Simulation summary

In the lab, BN (hexagonal layered, P63/mmc) shows a smallest direct gap of 6.36 eV (film, 300 K, photocurrent excitation spectroscopy).
Q: What does HSE06@PBE give for wurtzite BN (-2.4% [1-100] uniaxial strain)?
A: The calculated direct gap E_g,dir is 9.882 eV.

In experiments on InS (orthorhombic, Pnnm), the smallest direct gap is 2.58 eV (single crystal, 10 K, optical absorption).
Q: What does LDA (VWN) give for InS (C2/m, monoclinic)?
A: The calculated direct gap E_g,dir is 1.313 eV.

In experiments on GaAs (F-43m), the band gap is 1.42 eV (cubic, direct).
Task: estimate the GLLB-SC result for zinc-blende GaAs (F-43m, cubic).
Answer: calculated direct gap E_g,dir 0.575 eV

In experiments on CdF2 (Fm-3m), the smallest direct gap is 8.7 eV.
Task: estimate the PBE0@PBE result for cubic CdF2.
Answer: calculated direct gap E_g,dir 6.303 eV

Q: What does HSE06@PBE give for InAl2N3 (P3m1, trigonal) (-3% axial strain along [1-100] at fixed cross-section)?
A: The calculated direct gap E_g,dir is 1.496 eV.

Q: What does r2SCAN+D3(BJ) give for SnSi7C8 (P3m1) (+6.75% shear strain between [11-20] and [0001])?
A: The calculated direct gap E_g,dir is 2.610 eV.

In the lab, unstrained CrO3 (Ama2) shows an optical gap of 2.0 eV (crystalline).
Q: What does hybrid DFT (HSE06) give for CrO3 (Ama2) (+1.5% uniaxial strain along [001], other dimensions held) (remark: doubtful: the step to a band edge, which was taken from another method's bands, may not hold here)?
A: The calculated direct gap E_g,dir is 3.365 eV.

Task: estimate the hybrid DFT (HSE06) result for Rb4TiPtBr12 (P-3m1, trigonal) ((0001) biaxial strain, ε = +1.6%).
Answer: calculated direct gap E_g,dir 2.515 eV

Measurements on unstrained SiC (3C, F-43m) find a smallest direct gap of 6.0 eV (298 K).
Task: estimate the PBE+D3(BJ) result for 3C-SiC (F-43m) (-1.5% uniaxial strain along [001], other dimensions held).
Answer: calculated direct gap E_g,dir 4.539 eV

Task: estimate the HSE06@PBE result for Zn4Te3O (Cm, monoclinic).
Answer: calculated direct gap E_g,dir 1.804 eV

Q: What does PBE0@PBE give for Mg2CdPAs (P3m1) (-1.2% biaxial strain in the (0001) plane)?
A: The calculated direct gap E_g,dir is 1.888 eV.

Task: estimate the DFT (PBEsol) result for SiZrO4 (P-4m2) (at 3 GPa).
Answer: calculated direct gap E_g,dir 2.301 eV

Q: What does rSCAN give for an ultrathin sheet of GeTe (strained +1% along both in-plane axes)?
A: The calculated direct gap E_g,dir is 1.086 eV.

Q: What does GW (G0W0@PBE) give for ZrSSe (P3m1, trigonal)?
A: The calculated direct gap E_g,dir is 1.997 eV.

Task: estimate the DFT (PBE) result for Sn2LaNbO6 (Fm-3m).
Answer: calculated direct gap E_g,dir 1.267 eV

Task: estimate the DFT (PBEsol) result for Sr2InVO6 (Fm-3m).
Answer: calculated direct gap E_g,dir 1.707 eV

Task: estimate the PBE0 result for CaI2 (Pnnm, orthorhombic).
Answer: calculated direct gap E_g,dir 5.271 eV

Task: estimate the DFT (PBEsol) result for BaCaTi2O6 (Amm2).
Answer: calculated direct gap E_g,dir 2.708 eV

Task: estimate the DFT (LDA) result for SnSi3C4 (P3m1, trigonal).
Answer: calculated direct gap E_g,dir 2.544 eV

Task: estimate the DFT (PBEsol) result for Cd6S3Se2Te (Cm, monoclinic) (-1.5% [001] uniaxial strain).
Answer: calculated direct gap E_g,dir 0.472 eV

Measurements on GaSb (P63mc) find a band gap of 0.84 eV (nanostructure, monochromated valence EELS onset).
Q: What does PBE0 give for wurtzite GaSb ((0001) biaxial strain, ε = -0.5%)?
A: The calculated direct gap E_g,dir is 1.503 eV.

Task: estimate the HSE06@PBE result for In3Al4P5As2 (Cm) (+3.6% shear strain between [001] and [010]).
Answer: calculated direct gap E_g,dir 1.811 eV

When Si3N4 (cubic spinel, Fd-3m) at ambient pressure is measured, the band gap is 4.8 eV (powder, soft X-ray absorption and emission spectroscopy).
Task: estimate the DFT (PBEsol) result for Si3N4 (P63/m, hexagonal) (p = 15 GPa, P63 before relaxation).
Answer: calculated direct gap E_g,dir 4.562 eV

Task: estimate the HSE06@PBE result for a sheet of ZrPtSe4.
Answer: calculated direct gap E_g,dir 1.317 eV